Simulation summary

Crystal  Space group  expt.  Method  Bulk modulus K [GPa]
Ag3Al2V3O12  Ia-3d, #230  -  r²SCAN  123
NiTe2  Pnnm  NiTe2 (P-3m1): bulk modulus = 53.3 GPa (synchrotron powder XRD at room temperature)  r²SCAN  77